Simulation summary

compound  space group  case  functional  remark  average volume per atom [Å³ per atom]  measured
NiAg  R-3m  -  EAM (force field)  -  14.5  -
CaCd3O4  Pmmm, #47  -  HSEsol  -  12.8  -
Ag3Co3Se5S  Cm, #8  -  GGA-PBEsol  -  18.8  -
Mn3Pt  Pm-3m, #221  -  HISS  doubtful  16.5  -
Rb2CaMgF6  Fm-3m, #225  at 4.5 gigapascals  SevenNet-0+D3(BJ) (machine-learned potential)  -  14.6  -
ScMo5  P4/mmm, #123  -  TPSS  -  16.4  -
In2SnS  I-42d, #122  -  BEEF-vdW  -  33.4  -
β-WSi2  -  uniaxial strain ∥ [1-100]: +0.5%  r²SCAN+rVV10+SOC  -  13.3  unstrained WSi2 (I4/mmm): volume = 13.48 Å³/atom (diffraction)
Ga2SiSe  I-42d  -1% biaxial strain in the (100) plane  SevenNet-l3i5 (machine-learned potential)  -  24.5  -
Ti3MoC2As2  P3m1, #156  -  GGA-PBEsol  -  12.9  -
TaCu2Al  P4/mmm, #123  -  AM05  -  13.6  -
Cs2Al2As2S  C2/m, #12  at 6 gigapascals  WC  -  24.8  -
Ti2WIn  P4/mmm, #123  uniaxial strain ∥ [110]: +3%  PET-OMat-S (machine-learned potential)  -  18.0  -
6H-SiC  -  -1% equibiaxial strain in (10-10)  GGA-PBEsol  -  10.2  unstrained SiC (6-layer polytype, P63mc): volume = 10.36 Å³/atom (diffraction)
In2BP3  I-4m2, #119  uniaxial strain ∥ [001]: -1.5%  PET-OMAD-S (machine-learned potential)  -  19.9  -
ZrSe2  R-3m, #166  -0.75% equibiaxial strain in (0001)  r²SCAN+D3(BJ)  -  25.9  -
Nb2C  P-3m1  -  GGA-PBEsol  -  13.8  -
Cd2AgSn  F-43m, #216  -  GGA-PBEsol  -  21.5  -
RbAlSi  P6_3/mmc, #194  -  PET-OMAD-S (machine-learned potential)  -  29.6  -
Ag2Zn2In2TeSe5  P1, #1  -  GGA-PBEsol  -  26.5  -
TaPd2  C2/m, #12  -  mBEEF  -  15.2  TaPd2 (Immm): volume = 15.36 Å³/atom (diffraction)
Ag4Zn2Si2Se3S5  P1, #1  uniaxial strain ∥ [100]: +3%  r²SCAN  -  22.3  -
L10 PtPd  P4/mmm, #123  -  TPSS  -  15.1  -
Ca2ZrPbO6  R3  -  MS-PBEl  -  14.1  -